formula  space group  system  measured  theory  remark  result
(100) Sc<sub>2</sub>Se surface  Pnma  14.4 Å slab  -  GGA-PBEsol  -  work function 3.52 eV
SrAu<sub>3</sub>Zn<sub>2</sub>  P6/mmm  -  -  r²SCAN  -  formation energy -0.50 eV/atom
Rb<sub>3</sub>LaCl<sub>6</sub>  R-3  -  -  HSE  -  lattice constant a 8.240 Å; lattice constant c 19.92 Å
WSSe  Pm  free-standing 2D crystal, 2 ML  WSSe (alloy, P63/mmc): optical gap = 1.77 eV (1 layer, micro-photoluminescence peak)  rev-vdW-DF2  -  theoretical smallest direct gap 1.560 eV
(101) Zr<sub>4</sub>PdAg surface  P4/mmm  12.6 Å slab  -  r2SCAN+SOC  -  density of states within about 0.2 eV of the Fermi level 0.801 states/eV per atom
(10-11) Rh<sub>2</sub>Ni<sub>3</sub> surface  R-3m  6.7 Å slab  -  r²SCAN  doubtful  surface energy 2.39 J/m2
(11-20) Pb<sub>2</sub>CdSeTe<sub>2</sub> surface  P3m1  6.6 Å slab  -  GGA-PBEsol  -  surface energy 0.41 J/m2
NbGa  I41/amd  (001) surface, 19.7 Å film  -  r²SCAN  -  mean distance to the nearest neighbour 2.579 Å; distance between the film's outermost nuclei 17.31 Å; shortest distance between two atoms 2.455 Å
TiSnPt<sub>2</sub>Se<sub>8</sub>  Cm  free-standing 2D crystal, 2 ML  -  r²SCAN  -  ionization potential 5.57 eV
V<sub>4</sub>CrMn  P4/mmm  neutral Cr<sub>V</sub> defect (next to 4 Cr, 1 Mn and 9 V), supercell of 24 atoms  -  r²SCAN  -  mean outward shift of the defect site's first shell of neighbours -0.013 Å; largest shift of a host atom 0.026 Å
Fe<sub>4</sub>Pd<sub>5</sub>  I4/mmm  -  -  HISS  doubtful: the cells may be in different spin or electronic states, so their differences needn't come from the stated change  magnetic moment 1.61 μB/atom
CuGaGe  F-43m  (110) surface, 8.2 Å film  -  PET-MAD-S 1.6 (machine-learned potential)  -  surface energy 0.85 J/m2